We ran PBEsol on Ti4CN3 [Pmmm] (remark: doubtful: two programs disagree under PBEsol) and found that its formation energy is -1.72 eV per atom.

When Li3MoS3F3 [R3] is calculated with HSE06, the theoretical band gap is 1.26 eV.

When BaVN3 [Cmcm] (under 8 GPa) is calculated with BLYP, the theoretical band gap is 0.00 eV.

When InAl2BN4 [P-42m] (+2.4% uniaxial strain along [001]) is calculated with PBEsol (remark: without LO-TO splitting), the highest zone-center phonon frequency is 729 cm⁻¹.

We ran rMS-RPBEl on Pd2B [P6_3/mmc] and found that its formation energy is -0.17 eV per atom.

We ran PET-OMAD-S+D3(BJ) (machine-learned potential) on Ba4TeS3 [Pm-3m] and found that its volume is 33.4 Å³ per atom.

When PbHg3ZnTe5 [R3m] is calculated with r²SCAN, the density is 6.934 g/cm³, the mean distance to the nearest neighbour is 2.814 Å, the lattice constant a is 4.592 Å, the lattice constant c is 59.50 Å and the mean distance from the Pb site to its 4 nearest neighbours is 3.153 Å.

We ran r2SCAN+rVV10 on ZrVSe2Te2 [P2/m] (using the ZrHfSe2Te2 cell parameters) (remark: without LO-TO splitting) and found that its highest zone-center phonon frequency is 229 cm⁻¹.

We ran r²SCAN on ZnPb5Se6 [C2/m] and found that its density is 7.842 g/cm³, its mean distance to the nearest neighbour is 2.852 Å, its lattice constant a is 7.460 Å, its lattice constant b is 12.71 Å, its lattice constant c is 7.470 Å and its β of the conventional cell is 109.7 °.

We ran PET-OMAD-S (machine-learned potential) on TlK2InCl4 [P2/m] and found that its shear modulus (Hill average) is 8.00 GPa, its Young's modulus (Hill average) is 21.25 GPa, its Poisson's ratio (Hill average) is 0.329, its longitudinal speed of sound in a polycrystal is 2.948 km/s, its transverse speed of sound in a polycrystal is 1.488 km/s and its elastic Debye temperature is 158.1 K.

When A15 W (uniaxially strained by +1% along [110]) is calculated with r2SCAN+SOC, the volume is 16.2 Å³ per atom. Measurements on unstrained W (Pm-3n) find a volume of 16.42 Å³/atom (diffraction).

When La3As2O [Immm] is calculated with PBEsol, the formation energy is -1.86 eV per atom.